Sc2CoNiZn2 (Pmma, No. 51), superlattice period 1 + 1 by MACE-MPA-0 (machine-learned potential) -> volume 15 A^3/atom
Ti3Pt (Pm-3m, No. 221) by EAM (force field) -> volume 17 A^3/atom; vs measured: Ti3Pt (Pm-3n): volume = 15.91 Å³/atom (diffraction)
Sb3Te2 (R-3m, No. 166) by r2SCAN meta-GGA -> volume 32 A^3/atom
LaFeC2 (Cc, No. 9) by r2SCAN meta-GGA (remark: doubtful) -> volume 14 A^3/atom
CaMg2Se3 (P-3m1, No. 164) by PET-OMat-S+D3(BJ) (machine-learned potential) -> volume 22 A^3/atom
Hf2Zr2MnFe3 (P4/mmm, No. 123), superlattice period 4 + 4 by MACE-MPA-0 (machine-learned potential) -> volume 16 A^3/atom
Hf3Zr3Pt4Ni2 (P-1, No. 2), superlattice period 2 + 2 by r2SCAN meta-GGA -> volume 18 A^3/atom
BiInAsP (P3m1), 3 + 3 superlattice by DFT (PBEsol) -> volume 23 A^3/atom